MACE-MPA-0 (machine-learned potential) predicts that GePb2O6 (space group C2) (remark: without LO-TO splitting) has a highest-frequency Γ mode without LO–TO splitting of 685 cm^-1.
DFT-LDA predicts that SnSi5 (space group I-4m2) (remark: without LO-TO splitting) has a highest-frequency Γ mode without LO–TO splitting of 487 cm^-1.
SevenNet-l3i5 (machine-learned potential) predicts that chalcopyrite LiInTe2 ((001) in-plane biaxial strain of +4.5%) (remark: without LO-TO splitting) has a highest-frequency Γ mode without LO–TO splitting of 270 cm^-1.
PET-OMat-S (machine-learned potential) predicts that Ga2Al2AsSb3 (space group R3m) (-2.25% uniaxial strain along [0001]) (remark: without LO-TO splitting) has a highest-frequency Γ mode without LO–TO splitting of 330 cm^-1.
SevenNet-l3i5 (machine-learned potential) predicts that Cs2CuPBr6 (space group P4/mmm) (remark: without LO-TO splitting) has a highest-frequency Γ mode without LO–TO splitting of 228 cm^-1.
GGA-PBE predicts that low quartz (SiO2) ((0001) in-plane biaxial strain of +1%) (remark: without LO-TO splitting) has a highest-frequency Γ mode without LO–TO splitting of 1140 cm^-1. Experiment gives unstrained SiO2 (P3221) a highest zone-centre phonon of 1157 cm⁻¹ (1.5 K, infrared reflectivity fit).
DFT-LDA gives BaMg2Bi2 (space group P-3m1) (remark: without LO-TO splitting) a highest-frequency Γ mode without LO–TO splitting of 229 cm^-1.
PET-OMat-S (machine-learned potential) predicts that MoO2Se (space group P4/mmm) (remark: without LO-TO splitting) has a highest-frequency Γ mode without LO–TO splitting of 541 cm^-1.
PBE+D3 predicts that CsPbBr2I (space group P4/mmm) (+1.6% biaxial strain in the (100) plane) (remark: without LO-TO splitting) has a highest-frequency Γ mode without LO–TO splitting of 82 cm^-1.
DFT-LDA gives cubic KNbO3 (+2.4% [111] uniaxial strain, lateral dimensions fixed) (remark: without LO-TO splitting) a highest-frequency Γ mode without LO–TO splitting of 521 cm^-1. Experiment gives unstrained KNbO3 (cubic, Pm-3m) a highest zone-centre phonon of 826 cm⁻¹ (710 K, LO3 mode, IR reflectance).
r²SCAN predicts that a sheet of GaSe (+2% biaxial strain in its plane) (remark: without LO-TO splitting) has a highest-frequency Γ mode without LO–TO splitting of 301 cm^-1.
PET-OMat-S (machine-learned potential) predicts that Al3PAs2 (space group Cmc21) (remark: without LO-TO splitting) has a highest-frequency Γ mode without LO–TO splitting of 415 cm^-1.
GGA-PBEsol predicts that YLuSi2O7 (space group C2) (at 1.5 GPa) (remark: without LO-TO splitting) has a highest-frequency Γ mode without LO–TO splitting of 1079 cm^-1.
MACE-MPA-0 (machine-learned potential) gives MgHfTa2O8 (space group P2) (remark: without LO-TO splitting) a highest-frequency Γ mode without LO–TO splitting of 819 cm^-1.
GGA-PBEsol predicts that Na2Mg2CS (space group P4mm) (remark: without LO-TO splitting) has a highest-frequency Γ mode without LO–TO splitting of 495 cm^-1.
GFN1-xTB (tight binding) gives zinc-blende InP (space group F-43m) (+2.4% biaxial strain in the (001) plane) (remark: without LO-TO splitting) a highest-frequency Γ mode without LO–TO splitting of 323 cm^-1. In experiments on unstrained InP (zinc blende (B3), F-43m), the highest zone-centre phonon is 306.9 cm⁻¹ (confocal micro-Raman).